InAl2GaO6 [R3, no. 146], (0001) in-plane biaxial strain of +1% by PBE+D3 => volume 10 Å³/atom
CsHg4As3 [P4/mmm, no. 123] by GGA-PBE => D_calc 8.226 g/cm3, average distance from each atom to its closest neighbor 2.954 Å
B2 TaMo by GGA-PBEsol => volume 16 Å³/atom
Cd2GeSiO6 [R3, no. 146] by LDA => volume 11 Å³/atom
TaRuCo2 [P4/mmm] by r²SCAN => E_f -0.1 eV/atom
Al2S3 [P61, no. 169], pressure: 2 GPa by HSE06@PBE => computed Eg 3.9 eV [measured: Al2S3 (P61) at ambient pressure: band gap = 4.1 eV]
Ca3BiTaO7 [I4mm, no. 107], pressure: 0.5 GPa by PET-MAD-S 1.6+D3(BJ) (machine-learned potential) => volume 16 Å³/atom
Zn3InScO6 [R3m, no. 160], +1% axial strain in the [11-20] direction by GGA-PBEsol => direction-averaged hole mass mh (harmonic mean) 1.116 m_e, elastic strain energy 0.466 meV per atom, uniaxial stress (+ tensile, − compressive) 1.281 GPa
Pb3Si3N8 [R3, no. 146] by GGA-PBEsol => volume 13 Å³/atom
Ni6Ge2P [P-62m] by GGA-PBEsol => volume 11 Å³/atom
Ta5NbC2N4 [Cm, no. 8], +1.5% axial strain in the [001] direction by r²SCAN => near-Fermi-level density of states (DOS, window half-width ≈ 0.4 eV) 0.214 states/eV per atom, elastic strain energy 3.347 meV per atom, uniaxial stress (+ tensile, − compressive) 6.295 GPa
MgGaAlO4 [Imma, no. 74], (001) in-plane biaxial strain of -1% by PET-OMAD-S (machine-learned potential) => elastic strain energy 1.330 meV per atom, average of the two in-plane principal stresses (tension taken as positive) -2.196 GPa
cubic BaZrO3 [Pm-3m, no. 221], +0.5% axial strain in the [111] direction by PW91 => computed smallest direct gap 3.374 eV [measured: unstrained BaZrO3 (cubic perovskite, Pm-3m): smallest direct gap = 4.89 eV (UV-visible transmittance)]
FeCoPtNi [Pmmm, no. 47], (010) in-plane biaxial strain of -2.4% by GGA-PBEsol => near-Fermi-level density of states (DOS, window half-width ≈ 0.2 eV) 0.698 states/eV per atom, average Fermi velocity 3.897 10⁵ m/s, spin polarization ratio near the Fermi energy -37.13 %, maximum local spin moment 2.828 Bohr magnetons, elastic strain energy 13.37 meV per atom, average of the two in-plane principal stresses (tension taken as positive) -7.845 GPa
MnSe [P63/mmc, no. 194], ε_biax = +1.5% in the (10-10) plane, all other strains zero by GGA-PBEsol => total magnetic moment per atom 0.0 μ_B/atom
Al2PAs [Ima2, no. 46] by SevenNet-l3i5 (machine-learned potential) => modulus of rigidity (Hill average) 35.59 GPa, Hill-averaged Young's modulus 92.72 GPa, largest normal-mode wavenumber at the simulation cell's Brillouin-zone center 399.8 1/cm, ΔE relative to the P-4m2 configuration 0.755 meV per atom